CaMgTe2 in No. 63 was studied in DD-RSH-CAM, where its calculated minimum direct band gap equals 2.577 eV.
As measured, unstrained InN (wurtzite, P63mc) has a band gap of 0.7 eV (298 K, approximate). rock-salt InN in Fm-3m (+1% uniaxial strain along [111], other dimensions held) was studied in hybrid DFT (HSE06), where its calculated minimum direct band gap equals 1.795 eV, its strain energy per atom equals 1.455 meV per atom and its uniaxial stress (+ tensile, − compressive) equals 3.716 GPa.
Within hybrid DFT (HSE06), MgHg2Te3 in No. 44 (at 6 GPa) is found to have a calculated minimum direct band gap of 1.359 eV.
Ga2Te2BrI in No. 8 was studied in DD-r2SCANH, where its calculated minimum direct band gap equals 2.345 eV.
Within evGW0@r2SCAN, MgCdZn2Se4 in No. 111 is found to have a calculated minimum direct band gap of 2.793 eV.
Within hybrid DFT (HSE06), Al2B3N5 in Imm2 (at 6 GPa) is found to have a calculated minimum direct band gap of 4.619 eV.
As measured, GaSb (F-43m) has a band gap of 0.67 eV (298 K). Within hybrid DFT (HSE06), GaSb in R-3m (remark: doubtful) is found to have a calculated minimum direct band gap of 0.704 eV.
RuIn3 in No. 136 was studied in AM05, where its calculated minimum direct band gap equals 0.611 eV.
Within TPSSh, K2PbO3 in Cmc21 is found to have a calculated minimum direct band gap of 2.471 eV.
Ga2SiSe in No. 122 was studied in hybrid DFT (HSE06), where its calculated minimum direct band gap equals 1.862 eV.
Within HSE12s, MgCuAs in No. 194 (remark: doubtful) is found to have a calculated minimum direct band gap of 0.445 eV.
NaC (disodium acetylide) in No. 189 was studied in hybrid DFT (HSE06), where its calculated minimum direct band gap equals 4.513 eV.
NaIrSe2 in R3m was studied in DFT (PBEsol), where its calculated minimum direct band gap equals 0.671 eV.
In the lab, HfSe2 (1T, P-3m1) shows a smallest direct gap of 2.02 eV (reflectivity). Within r2SCAN+rVV10+SOC, HfSe2 (hafnium(IV) selenide) in No. 186 is found to have a calculated minimum direct band gap of 1.508 eV.
Within hybrid DFT (HSE06), Pb3SnTe4 in No. 65 is found to have a calculated minimum direct band gap of 0.617 eV.
CsK2Cu3As2 in No. 166 was studied in B3LYP, where its calculated minimum direct band gap equals 2.531 eV.
Measurements on ScVO4 (I41/amd) at ambient pressure find an optical gap of 3.49 eV (77 K, lowest band of the luminescence excitation spectrum). zircon-type ScVO4 in I41/amd (at 8 GPa) was studied in hybrid DFT (HSE06), where its calculated minimum direct band gap equals 4.312 eV.
Within DFT (LDA), Mg2HgP2 in P3m1 (remark: doubtful: the gap is so narrow that the bands may be crossed or inverted) is found to have a calculated minimum direct band gap of 0.277 eV.
Within hybrid DFT (HSE06), PbSn2Se2Te in No. 156 (remark: doubtful: the cell may not be fully relaxed) is found to have a calculated minimum direct band gap of 0.231 eV.
BaZnO2 (barium zinc oxide) in No. 63 (+2% biaxial strain in the (010) plane, other dimensions held) was studied in hybrid DFT (HSE06), where its calculated minimum direct band gap equals 3.691 eV, its strain energy per atom equals 8.213 meV per atom and its average in-plane stress (σxx + σyy)/2 (tensile > 0) equals 4.066 GPa.
In the lab, CuAlS2 (chalcopyrite, I-42d) shows a band gap of 3.5 eV (direct). CuAlS2 in P63/mmc was studied in r2SCANh, where its calculated minimum direct band gap equals 2.651 eV.
Al4PAs2Sb in No. 82 (on the lattice of Ga4PAs2Sb) was studied in PBEsol0, where its calculated minimum direct band gap equals 2.283 eV.
Cs5AuO2Se in No. 123 was studied in hybrid DFT (HSE06), where its calculated minimum direct band gap equals 2.343 eV.
Experimentally, Cu2ZnSnSe4 (I-4) has a band gap of 1.04 eV. Within PBEsol+U, stannite copper zinc tin selenide (remark: doubtful: the gap is so narrow that the bands may be crossed or inverted) is found to have a calculated minimum direct band gap of 0.091 eV.